formula  symmetry  case  theory  remark  result  expt.
p(2×1)-O/Mo(110) (0.5 ML, threefold hollow)  -  F atom (in F4Mo; bonded to Mo, and to Mo of the surface) of reacted MoF6 (split into F4Mo (on Mo and O) and 2 × F (on Mo)), coverage 0.89 per nm²  r2SCAN+rVV10  other products may be lower  fluorine–molybdenum bond length 2.15 Å; F–Mo bond length to the surface 2.02 Å; z coordinate relative to the highest non-hydrogen atom of the slab without adsorbate 0.9 Å  -
neutral Cs atom interacting with a neutral Hf atom in vacuum  -  lowest electronic state found, positive if the Hf end is positive  scalar-relativistic r2SCAN  -  electric dipole moment at an internuclear distance of 0.4 Å 1.16 D; electric dipole moment at an internuclear distance of 0.45 Å 4.31 D; electric dipole moment at an internuclear distance of 0.5 Å 2.16 D; electric dipole moment at an internuclear distance of 0.6 Å -2.70 D; electric dipole moment at an internuclear distance of 0.7 Å -4.71 D; electric dipole moment at an internuclear distance of 0.8 Å -5.67 D  -
ZB InP  -  point defect V(In), charge -2, spin 1/2, about C3v symmetry, nucleus: In with 4 P at 2.55 to 2.58 Å, 2.56 Å from the atom with the most spin, mean of 3 alike  DD-PBE0 on HSE06 geometries  the isotropic part lacks core polarization  Fermi contact hyperfine parameter a of ¹¹⁵In -83.2 MHz; ¹¹⁵In dipolar hyperfine coupling T (A∥ = A_iso + 2T) -2.06 MHz  -
monoclinic Ga2O3  -  point defect S(O), threefold (two octahedral Ga neighbors) O site, neutral, 1e20 defects/cm³  PBEsol (partly with r2SCAN force constants) + T-matrix and Boltzmann transport  the same calculation in r2SCAN missed its lab check  mean phonon relaxation rate due to defect scattering at 1.5 THz 0.47 ns⁻¹; mean phonon relaxation rate due to defect scattering at 2 THz 2.4 ns⁻¹; mean phonon relaxation rate due to defect scattering at 3 THz 16 ns⁻¹; mean phonon relaxation rate due to defect scattering at 4 THz 52 ns⁻¹; mean phonon relaxation rate due to defect scattering at 6 THz 51 ns⁻¹  -
extra magnesium atom in fluorosilicate glass (SiOF) with F content of 7%  -  charge +1, Fermi level at mid-gap, mean over cells' lowest sites  r2SCAN  not checked against measurements; the glass is a bond-switching model  insertion energy relative to bulk Mg 0.56 eV; insertion energy relative to an isolated Mg atom -1.15 eV  -
the gas-phase dissociative electron attachment e⁻ + RhO(OH) → RhO + OH⁻  -  -  B2GP-PLYP-D3(BJ)//ωB97X-D3(BJ)  not checked against measurements  0 K thermochemical threshold energy 1.32 eV  -
reaction Ti(NH3)CpCl2* → TiCpCl2* + NH3* on N/Ti-terminated TiN(100)  -  -  harmonic transition-state theory on RPBE//rev-vdW-DF2  -  log10 of the forward rate constant in s⁻¹ at 200 °C 12.4; log10 of the forward rate constant in s⁻¹ at 300 °C 12.5; log10 of the forward rate constant in s⁻¹ at 400 °C 12.5; lg(k_rev/s⁻¹) at 300 °C, site-normalised, unit coverages 3.4  -
the reactant complex of the gas-phase ligand exchange RuF5 + AlCl3 → RuClF4 + AlCl2F  -  quartet  ωB97X-D3(BJ)  spin-contaminated  Ru-F internuclear distance for the bond broken in going from reactants to products 2.19 Å; Mayer bond order of the Ru–F bond broken in the reaction 0.32; Al-Cl internuclear distance for the bond broken in going from reactants to products 2.21 Å; Mayer bond order of the Al–Cl bond broken in the reaction 0.81; Ru–Cl separation for the bond created by the reaction 4.33 Å; MBO(Ru–Cl) for the bond formed during the reaction 0.00  -
organosilicate glass (SiCOH) with CH3/Si = 1 (Si22C22O33H66 model)  -  one N2 molecule, at one cell's bottleneck, centred 1.94 Å from the nearest atom of the undisturbed glass, closest contact N to H 2.44 Å  PBE0-D3(BJ) on r2SCAN+rVV10 geometries  not checked against measurements; the glass is a bond-switching model; what the saddle joins is unconfirmed; a lower path may be missing; the top is approximate, as no saddle converged  E_TS − E_gas for permeation (TS: highest point of the easiest path through the glass, gas: free-gas reference state) 0.25 eV; migration barrier from the lowest-energy site to the highest saddle point on the most favorable path through the glass 0.46 eV  -
Ru(0001) (clean surface)  -  reaction Ru(chd)(CO)3 → Ru(chd)(CO)2* + CO* (Ru(chd)(CO)3 = tricarbonyl(1,3-cyclohexadiene)ruthenium) at a full inhibitor layer of butanethiol (bound by BuSH → C4H9S* + ½ H2; 5.7 per nm²), less one molecule per cell,, 1.57 nm² cell, gas at 10 Pa  transition-state theory on optB88-vdW//r2SCAN+rVV10  not checked against measurements; from a constrained structure, not a true saddle; other bonds change too; the inhibitors move aside, over an unknown barrier; the top may be a constrained point on the way into the layer; with estimated vibrations  lg(r_net / s⁻¹) per site, competing pathways excluded, T = 150 °C -13.6; lg(r_net / s⁻¹) per site, competing pathways excluded, T = 250 °C -11.7; lg(r_net / s⁻¹) per site, competing pathways excluded, T = 350 °C -10.4  -
Ge(001)-(2×1)-Cl surface  -  reaction SiCl2(g) + Cl* → SiCl3* (insertion in a surface bond) at a surface Sn atom next to Ge, 2.56 nm² cell  r2SCAN+rVV10  -  ZPE(product) − ZPE(separated reactants) 0.07 eV  -
neutral He atom interacting with a neutral Hf atom in vacuum  -  lowest electronic state found, spin-unrestricted  scalar-relativistic Hartree-Fock  unlike r2SCAN's  number of excess majority-spin electrons at a distance of 0.25 Å 6; number of excess majority-spin electrons at a distance of 0.3 Å 6; number of excess majority-spin electrons at a distance of 0.45 Å 4  -
a 4-layer stack of H-MoTe2 in AbA BcB AbA BaB stacking  -  sites lettered from the bottom, anions in capitals  optB86b-vdW  not checked against measurements  ΔV (electrostatic potential averaged over atomic sites, layer 2 − layer 1, counted from the bottom) -42.4 mV; ΔV (electrostatic potential averaged over atomic sites, layer 3 − layer 2, counted from the bottom) 51.1 mV; ΔV (electrostatic potential averaged over atomic sites, layer 4 − layer 3, counted from the bottom) -7.2 mV  -
InGaZnO4 (R3m) with Be on 6.25% of the Zn sites (7.7×10²⁰ cm⁻³)  -  crystal with Ga and Zn in separate layers, periodic array of neutral dopants, at the undoped r2SCAN lattice, no spin-orbit coupling  TASK on r2SCAN geometries  not checked against measurements  host-band free-carrier density normalised to the dopant density 0.00  -
Al(dmap) adsorbed on Al-terminated θ-CuAl2(001) precovered with 2.7 dmap per nm²  -  1.83 nm² cell, dmap: 1-dimethylamino-2-propoxide  optB88-vdW//rev-vdW-DF2  the same calculation in rev-vdW-DF2 missed its lab check on clean surfaces; the surface itself rearranges; the search may have missed a lower arrangement of the layer; the clean surface's cell may differ in width; it binds differently on the clean surface  coverage-induced change in adsorption energy from the clean surface (positive if weaker) 1.84 eV  -
YAlGe  Cmcm  axes a < c < b  r2SCAN  -  unit-cell parameter a 4.035 Å; unit-cell parameter b 10.472 Å; lattice constant c 5.758 Å  a = 4.05, b = 10.44, c = 5.765 Å (diffraction, on the paper's own axes)
aqueous complexation reaction [AuBr2(H2O)2]⁺ + Br⁻ = [AuBr3(H2O)]⁰ + H2O  -  -  ωB97M-V/SMD//B3LYP-D4 with 12 explicit outer waters plus a DLPNO-CCSD(T) correction found without them  the same calculation in ωB97M-V/SMD missed its lab check; the method's mean absolute error on like measurements is 2.3 log units  binding constant expressed as log10 K at 25 °C 7.5  -
Ta2N  P-31m  vacancy-mediated migration of aluminum, on Ta's site, paired with a vacancy of Ta  optB86b-vdW on r2SCAN geometries  the same calculation in r2SCAN missed its lab check  diffusion activation energy at constant vacancy concentration 3.33 eV  -
dissociative ionization of gaseous Ca(OH)2 to Ca(OH)⁺ + OH + 2e⁻ by electron impact  -  -  PBE0-D3(BJ)//ωB97X-D3(BJ)  not checked against measurements  0 K thermochemical threshold energy 9.91 eV  -
one F atom replacing one O atom in a-In2O3  -  at an O site originally bonded to In at 2.09 Å, In at 2.14 Å, In at 2.17 Å, Fermi level at the conduction band minimum, against ½F2 and ½O2  HISS  a learned potential made the glass; not checked against measurements; one site in one model  formation energy at charge +1 -1.67 eV  -
third transition state in the aqueous cleavage of the Si-N bond of SiF-NH at a corner of the cage Si4(NH)6, whose other corners bear H (a cluster model of silicon nitride) by water (helped by H3PO4)  -  3 further explicit waters, etchant at 1 mol/L, associative path; at this point: H transfer  B3LYP-D4/C-PCM  -  Si-N bond distance (bond to the leaving group) 1.798 Å; magnitude of the imaginary vibrational frequency 770 cm^-1  -
α-cristobalite SiO2(101) at a single-silanol coverage of 4.9 groups/nm²  -  etch step (*O)3Si(CF3) + HCl(g) → (*O)2SiCl(CF3) + *OH (HCl breaking the Si-O back bond), 1.63 nm² cell  transition-state theory on HSE06-D3(BJ)//r2SCAN+rVV10 with a ωB97M-V cluster correction  r2SCAN+rVV10 missed its lab check on barriers  log10 of the reaction rate per free site in s⁻¹ from the gas phase at 1 Torr and 25 °C -21.3; log10 of the reaction rate per free site in s⁻¹ from the gas phase at 1 Torr and 250 °C -11.3; log10 of the reaction rate per free site in s⁻¹ from the gas phase at 1 Torr and 600 °C -5.9; decadic logarithm of the barrier-crossing rate constant in s⁻¹ from the adsorbed state at 25 °C -17.5; decadic logarithm of the barrier-crossing rate constant in s⁻¹ from the adsorbed state at 250 °C -5.1; decadic logarithm of the barrier-crossing rate constant in s⁻¹ from the adsorbed state at 600 °C 1.5  -
chlorine-terminated silicon (111) surface with one Cl on each topmost atom  -  recoil ejection of SiCl from the surface, kick 50° from the outward normal at a random open azimuth to the group SiCl as a whole, which has 3 Si-Si bonds to the surface and whose Si lies 2.06 Å below the highest atom, 1.15 nm² cell at 0 K, one trajectory after a recoil of 8.811 eV  r2SCAN molecular dynamics  -  height gain of the SiCl after 175.3 fs 3.53 Å; height gain of the SiCl after 210.76 fs 4.05 Å; height gain of the SiCl after 243.68 fs 4.51 Å  -
gaseous HfCl3(OiPr)  -  name: trichloro(isopropoxo)hafnium  B2GP-PLYP-D3(BJ)//ωB97X-D3(BJ)  not checked against measurements  IE_v 11.11 eV; AIE 10.17 eV; adiabatic electron affinity 0.52 eV; vertical detachment energy (VDE) of the anion 1.94 eV  -
bare Cu(111) surface relative to amorphous SiO2 with 4.1 OH nm⁻²  -  initial uptake of bis(cyclopentadienyl)dimethylhafnium after the inhibitor trimethoxy(propyl)silane (100 Pa; a full layer wherever it stays), precursor at 10 Pa  transition-state theory on optB88-vdW//r2SCAN+rVV10 (no better than guessing on published processes)  r2SCAN+rVV10 missed its lab check on sticking probabilities; first steps on ideal surfaces, not a film's selectivity; one patch of a glass that a learned potential made; the limits are for a further step that takes 1 s or no time; the slab has a lower form; this approach missed its lab check on selectivity; uptake on Cu(111) may be too high  lower bound on the uptake rate on Cu(111) relative to that on SiO2 at 150 °C, as log10 -11.8; lower bound on the uptake rate on Cu(111) relative to that on SiO2 at 250 °C, as log10 19.4; lower bound on the uptake rate on Cu(111) relative to that on SiO2 at 350 °C, as log10 16.2; upper bound of log_10(r_Cu(111)/r_SiO2), r = uptake rate, at 150 °C -6.1; upper bound of log_10(r_Cu(111)/r_SiO2), r = uptake rate, at 250 °C 24.2; upper bound of log_10(r_Cu(111)/r_SiO2), r = uptake rate, at 350 °C 20.3  -
amorphous mixed oxide of indium, gallium and zinc in the atomic proportions 2:1:2  -  O atom (bonded to 3 In and 1 Zn; 2.46 Å from the defect) at an O vacancy (charge +2; the missing O was bonded to 2 In, 1 Ga and 1 Zn; nearest metals Ga at 2.1 Å, Zn at 2.4 Å, In at 2.4 Å, In at 2.6 Å and Ga at 3.2 Å)  HSE06 on r2SCAN geometries  such values missed their lab check; a learned potential made the glass  C_Q(¹⁷O) 3.59 MHz  -
NiCp2 adsorbed on Ni/Si-terminated NiSi(010) (axes b < a < c)  -  -  rev-vdW-DF2  this method missed its lab check  adsorption energy, with more negative values meaning stronger binding -2.11 eV; reaction energy of formation from solid nickel, gaseous CH4 and gaseous H2 10.80 eV  -
HfCl4 on clean Ag(111)  -  coverage 0.87 per nm², intact  r2SCAN+rVV10  this method missed its lab check  E_ad (negative values indicate attraction to the surface) -0.74 eV  -
antipolar Pbca Hf0.5Zr0.5O2 co-doped with 6.25% Ga and 6.25% Sc on the cation sublattice and charge-compensated by 3.12% vacancies on the O sublattice  -  stress-free, one quasi-random Hf14Zr14Ga2Sc2O62 cell  HSE06 on r2SCAN+rVV10 geometries  not checked against measurements; a more distorted form of the stress-free polar phase is lower  HOMO offset relative to the polar orthorhombic Pca2_1 phase, with levels aligned at the anions -0.04 eV; conduction band edge relative to that of the polar Pca21 phase, with levels aligned at the anions -0.13 eV  -
indium gallium oxide (amorphous, 2 In per 1 Ga)  -  Ga atom (bonded to 4 O; 2.91 Å from the defect) at an O vacancy holding two H (charge 0; as two H on metals; the missing O was bonded to 3 In and 1 Ga; nearest metals Ga at 1.9 Å, In at 2.2 Å, In at 2.3 Å, In at 2.5 Å and In at 3.4 Å)  r2SCAN  not checked against measurements; a learned potential made the glass; with the core hole its sign may differ  initial-state Ga 1s core-level binding energy shift relative to the Ga average in the defect-free film 0.30 eV; initial-state Ga 1s core-level shift (CLS) from the same atom's binding energy in the pristine structure 0.04 eV  -
the gas-phase dissociative ionization e⁻ + Rh(CO)(PF3) → Rh(CO)⁺ + PF3 + 2 e⁻  -  -  CCSD(T)//ωB97X-D3(BJ)  not checked against measurements; some of this molecule's thresholds have a large triples correction  0 K thermochemical threshold energy 9.44 eV  -
reduced-density amorphous InGaZnO4 (ρ = 4.75 g cm⁻³)  -  Ga atom (neighbours O at 1.82, 1.83 and 1.89 Å; H at 1.59 Å; nearest metal In at 3.19 Å; 1.59 Å from the defect) at an O vacancy holding one H (charge +1; as H on metal; the missing O was bonded to 2 In and 1 Ga; nearest metals Ga at 1.8 Å, In at 2.3 Å, In at 2.4 Å, Ga at 3.3 Å and Zn at 3.4 Å)  r2SCAN  not checked against measurements; a learned potential made the glass; without the cell's charged background, about 0.2 eV higher per unit of positive charge; with the core hole its sign may differ  initial-state Ga 1s core-level binding energy shift relative to the Ga average in the defect-free film 0.30 eV; initial-state Ga 1s core-level shift (CLS) from the same atom's binding energy in the pristine structure 0.37 eV  -